First-principles data

formula & symmetry & case & experiment & method & calculated energy band gap [eV] \\
\hline
C6H8N2S2 & P21/c & at 4.5 GPa & - & HSE06+D3(BJ) & 1.9 \\
WC-type niobium nitride & No. 187 & strained +3% in shear between [11-20] and [1-100] & unstrained NbN (phase not stated): band gap 0 eV (a metal, no gap) & HSE06 & 0.0 \\
SrGdF5 & No. 123 & - & - & r2SCAN & 5.2 \\
MnCu5As & No. 123 & - & - & PBEsol+DMFT & 0.0 \\
LaCr2SiGeC & No. 99 & - & - & HISS & 0.0 \\
1T-tantalum disulfide & - & uniaxial strain ε = -2.25% along [11-20] & - & HSE06+D3(BJ) & 0.0 \\
GaB2As3 & No. 186 & +0.5% isotropic strain within the (0001) plane & - & r2SCAN & 0.2 \\
Sc4RhCo2Hg & R-3m & +2.4% biaxial strain in the (0001) plane & - & HSE12 & 0.0 \\
Al6N5Sb & No. 146 & - & - & HSE06 & 2.2 \\
Li9Zn2 & No. 12 & - & - & r2SCAN & 0.0 \\
Sn9Si2C & No. 156 & - & - & HSE06 & 0.0 \\
CH6BF4N3 & No. 160 & at a pressure of 4 GPa & CH6BF4N3 (R3m) at ambient pressure: optical gap 6.42 eV (UV transmission cut-off edge) & HISS & 8.2 \\
AuCl3 & P21/c & -1.5% uniaxial strain along [100], other dimensions held & - & HSEsol & 2.5 \\
tetragonal magnesium fluoride & - & -2% isotropic strain within the (001) plane & unstrained MgF2 (P42/mnm): band gap 12.2 eV & GW (G0W0@PBE) & 11.7 \\
vysotskite (palladium sulfide) & No. 84 & uniaxial strain ε = +1.2% along [100] & unstrained PdS (P42/m): band gap 1.6 eV & BEEF-vdW & 0.0 \\
In3GaAl3N7 & R3m & - & - & BEEF-vdW & 0.7 \\
Mo3S4Se2 & No. 8 & at a pressure of 6 GPa & - & r2SCAN+rVV10 & 0.6 \\
AlBiTe & No. 62 & - & - & PBEsol & 0.8 \\
W2Pd2AgAu & No. 74 & - & - & SCAN+rVV10 & 0.0 \\
HfZr2Ru4Ge4 & No. 71 & - & - & HSE06 & 0.0 \\
Ag8CuSb3 & No. 156 & - & - & HISS & 0.0 \\
InGa3Al2As2Sb4 & No. 1 & uniaxial strain ε = -1% along [010] & - & HSE06 & 1.1 \\
VNbCN & No. 12 & at a pressure of 3 GPa & - & PBEsol+DMFT & 0.0 \\
SnMoTe4 & No. 8 & - & - & HSE06 & 0.0 \\